Computed values

| Compound | Space group | System | Functional | Remark | Result | measured |
|---|---|---|---|---|---|---|
| BiAs3Se6 | P21/m | +1.5% biaxial strain in the (001) plane, other dimensions held | GGA-PBEsol | - | directionally averaged hole effective mass (harmonic mean) 0.561 m₀; elastic strain energy 3.040 meV/atom; avg. in-plane stress (+ = tension) 1.392 GPa | - |
| monoclinic Mg2ZnHgSSe3 | Pm | - | HSE06 hybrid DFT | - | unit-cell parameter a 6.760 Å; unit cell dimension b 4.150 Å; unit-cell parameter c 7.216 Å; mass per unit volume 4.787 g/cc; mean distance to the closest neighbouring atom 2.477 Å; interaxial angle β in the conventional cell 90.02 degrees | - |
| SbB7P6As2 | P3m1 | - | HSEsol | - | calculated energy band gap 0.00 eV | - |
| orthorhombic Y4PtAl3 | Pmm2 | - | BEEF-vdW | - | calculated energy band gap 0.00 eV | - |
| monoclinic KSbI4 | C2/m | +1.5% biaxial strain in the (100) plane | HSE06+D3 | - | calculated minimum vertical band gap 2.164 eV; elastic strain energy 1.258 meV/atom; avg. in-plane stress (+ = tension) 0.304 GPa | - |
| C6ClI2N3O6 | C2 | - | N12 | - | calculated energy band gap 1.72 eV | - |
| hexagonal BaHgPb | P63/mmc | - | r2SCAN meta-GGA | - | mass per unit volume 8.469 g/cc; mean distance to the closest neighbouring atom 3.212 Å; unit-cell parameter a 5.067 Å; unit-cell parameter c 9.615 Å; average Pb-site bond length (3 nearest neighbors) 2.925 Å | - |
| orthorhombic CaMn2C2 | Fddd | no spin | GGA-PBEsol | - | atomic volume 11.3 Å³/atom | - |
| tetragonal VAg6In | P4/mmm | - | GGA-PBEsol | not the ground state | net magnetic moment μ 0.39 μ_B/atom | - |
| V5MoC4 | P4/m | - | SCAN | - | DOS within ~0.2 eV of EF 0.449 states/eV per atom | - |
| CaF2 | Fm-3m | -1.5% biaxial strain in the (110) plane | r2SCAN meta-GGA | - | directionally averaged hole effective mass (harmonic mean) 1.918 m₀; elastic strain energy 3.032 meV/atom; avg. in-plane stress (+ = tension) -2.471 GPa | - |
| tetragonal Pt2CuAl | P4/mmm | - | EAM (force field) | doubtful: it relaxed to a cell whose proportions differ from the given one's by over 8% | atomic volume 14.0 Å³/atom | - |
| tetragonal K2O8IBr | I-4m2 | - | DFT-LDA | - | directionally averaged hole effective mass (harmonic mean) 2.218 m₀ | - |
| GaIn3AlN5 | R3m | -2.25% uniaxial strain along [11-20] | HSE06 hybrid DFT | - | average transverse strain 0.621 % | - |
| monoclinic NbFe2Pd8 | C2/m | - | PET-OMat-S (machine-learned potential) | - | formation enthalpy -0.21 eV atom⁻¹ | - |
| MoRu4Al3 | Cmmm | Cmmm order with 42% unlike pairs | r2SCAN meta-GGA | - | DOS within ~0.4 eV of EF 0.331 states/eV per atom; energy per atom referenced to the I4/mmm atomic arrangement 1.761 meV/atom | - |
| monoclinic Ag3P11 | Cm | at 1.5 GPa | r2SCAN meta-GGA | - | calculated energy band gap 0.93 eV | - |
| orthorhombic SrRuSe3 | Pnma | - | r2SCAN meta-GGA | - | atomic volume 22.5 Å³/atom | - |
| trigonal Ir3RhPt2 | P3m1 | - | DFT-LDA | - | DOS within ~0.2 eV of EF 1.584 states/eV per atom | - |
| delafossite copper gallium oxide | - | - | HSE06 hybrid DFT | - | electron band mass 0.46 m₀ | - |
| K2PbBr6 | I4/m | - | LAK | - | formation enthalpy -1.37 eV atom⁻¹ | - |
| rhombohedral BaZnGe2O6 | R-3 | - | DSH | - | calculated energy band gap 6.57 eV | - |
| Au2BiSe | R-3m | - | rVV10 | - | DOS within ~0.2 eV of EF 0.431 states/eV per atom; average electron speed at the Fermi level 7.989 10⁵ m/s | - |
| cubic tin dioxide (SnO2) | Fd-3m | -3.6% uniaxial strain along [110] | BLYP | - | atomic volume 16.2 Å³/atom | unstrained SnO2 (P42/mnm): volume 11.92 Å³/atom (diffraction) |
| cubic Ir7Sn | Fm-3m | - | SG4 | - | atomic volume 14.6 Å³/atom | - |
| orthorhombic Ti2NbHfSi4 | Pmmm | - | HSE06 hybrid DFT | - | calculated energy band gap 0.00 eV | - |
| hexagonal Ti2TaCu6 | P6/mmm | at 6 GPa | TM | - | DOS within ~0.2 eV of EF 0.466 states/eV per atom | - |
| trigonal Sr2SH2 | P-3m1 | - | vdW-DF-cx | - | directionally averaged hole effective mass (harmonic mean) 0.543 m₀; Voigt–Reuss–Hill shear modulus 28.86 GPa; E_Hill 70.75 GPa; second-order elastic constant C11 77.54 GPa; second-order elastic constant C12 21.82 GPa | - |
| cubic zinc telluride (ZnTe) | F-43m | +1.2% shear strain between [110] and [001] | HISS | - | electron band mass 0.13 m₀ | unstrained ZnTe (F-43m): electron mass 0.13 m_e |
| monoclinic CdTe2O5 | C2/c | - | SevenNet-l3i5+D3(BJ) (machine-learned potential) | - | incompressibility 53 GPa | - |
| tetragonal Hf3Ru2Ni | P4/mmm | - | GGA-PBEsol | - | DOS within ~0.4 eV of EF 0.627 states/eV per atom | - |
| orthorhombic SnSi2O6 | C222 | - | r2SCAN meta-GGA | - | atomic volume 16.2 Å³/atom | - |